Tb2PtAl6Si4 in R-3m by DFT-r2SCAN → volume 19.4 Å³ per atom [observed: volume = 19.55 Å³/atom (293 K, diffraction)]
TiC/HfO2 (2.9 nm)/SiO2 (0.4 nm) gate stack with 3 N in the oxygen plane, 1 Al and 3 Ga in the contact plane and 2 B in the second plane by PBE → threshold voltage 0.235 V, log10 of the gate leakage -6.84 A/cm², channel charge 7.58 10¹²/cm², effective work function 4.44 eV, work of separation 4.86 J/m²